Simulation summary

Within HSE06@PBE, In2GaAlO6 (P-6m2) (+1% isotropic strain within the (11-20) plane) is found to have a calculated direct band gap of 3.663 eV.

Cu3In2AlO6 (C2/m) was studied in PBEsol0, where its calculated direct band gap equals 3.357 eV.

Ge2N2O (Cmc21) (+1.5% biaxial strain in the (001) plane) was studied in PW91, where its calculated direct band gap equals 2.334 eV.

La2YTaO7 (Cmmm) was studied in hybrid DFT (HSE06), where its calculated direct band gap equals 4.730 eV.

Within DFT-PBEsol, Sc3InN4 (C2/m) (-1% biaxial strain in the (001) plane) is found to have a calculated direct band gap of 1.450 eV.

Within DFT-PBE, Ag2TaNbO6 (C2/c) is found to have a calculated direct band gap of 2.209 eV.

GeBi4Te7 (P-3m1) (sheared by +6.75% between the [11-20] and [1-100] axes) was studied in DFT (LDA) (remark: doubtful: the gap is so narrow that the bands may be crossed or inverted), where its calculated direct band gap equals 0.091 eV. Measurements on unstrained GeBi4Te7 (P-3m1) find a band gap of 0.21 eV (powder, temperature dependence of resistivity in the intrinsic region).

Within PBE0@PBE, chalcopyrite ZnSiAs2 (I-42d) (-3% biaxial strain in the (001) plane, other dimensions held) is found to have a calculated direct band gap of 2.459 eV. In experiments on unstrained ZnSiAs2 (chalcopyrite, I-42d), the smallest direct gap is 2.13 eV (298 K).

Within DFT-PBEsol, Y2Sc2InN5 (I4mm) is found to have a calculated direct band gap of 0.217 eV.

Within GW (G0W0@PBEsol), Al2O3 (R-3) (+1.6% isotropic strain within the (0001) plane) is found to have a calculated direct band gap of 7.992 eV. Measurements on unstrained Al2O3 (α (corundum), R-3c) find a band gap of 9.0 eV (approximate value).

YSc6GaN8 (C2/m) was studied in DFT (LDA), where its calculated direct band gap equals 0.212 eV.

niningerite (MgS) (uniaxial [001] strain of -0.5%) was studied in HSEsol, where its calculated direct band gap equals 4.869 eV.

Within PBE+D3(BJ), Cs2HgTe2 (Pbam) (on the lattice of Cs2HgSe2) is found to have a calculated direct band gap of 1.839 eV.

Within HSEsol, Zr2GeSiO8 (C2/m) is found to have a calculated direct band gap of 2.882 eV.

Within DFT (LDA), GeBi2Sb2Te7 (P-3m1) (under uniaxial strain of +3% in the [11-20] direction, other dimensions fixed) (remark: doubtful: the gap is so narrow that the bands may be crossed or inverted) is found to have a calculated direct band gap of 0.141 eV.

Within hybrid DFT (HSE06), rocksalt BaS (Fm-3m) is found to have a calculated direct band gap of 3.308 eV. When it is measured, the smallest direct gap is 3.94 eV (NaCl type, single crystal, 2 K, direct gap at X point).

β-GaSe (P63/mmc) was studied in r2SCAN0, where its calculated direct band gap equals 2.675 eV. In experiments on it, the smallest direct gap is 1.97 eV (powder, diffuse reflectance).

Within HSE06@PBE, LiTaO3 (P4/mbm) is found to have a calculated direct band gap of 4.531 eV. Experiment gives LiTaO3 (R3c) a smallest direct gap of 4.9 eV (298 K).

Within DFT (r2SCAN), ordered Cd0.8Zn0.2Se (I-4m2) (under uniaxial strain of +1.6% in the [001] direction, other dimensions fixed) is found to have a calculated direct band gap of 1.045 eV.

Within HSE06@PBE, a sheet of MoSSe (-3% biaxial strain in its plane) is found to have a calculated direct band gap of 2.087 eV.

As2Te3 (C2/m) (-0.8% uniaxial strain along [100]) was studied in DFT (LDA) (remark: doubtful: the gap is so narrow that the bands may be crossed or inverted), where its calculated direct band gap equals 0.391 eV. Measurements on unstrained As2Te3 (C2/m) find a band gap of 1.0 eV (298 K).

LaYAl2O6 (I-42m) (uniaxial [100] strain of +1.6%) was studied in WC, where its calculated direct band gap equals 3.641 eV.

Ga4SeS3 (P3m1) (-1.6% biaxial strain in the (0001) plane) was studied in HSE06@PBE, where its calculated direct band gap equals 2.571 eV.

Ga3PAs2 (P3m1) was studied in HSE06@PBE, where its calculated direct band gap equals 1.244 eV.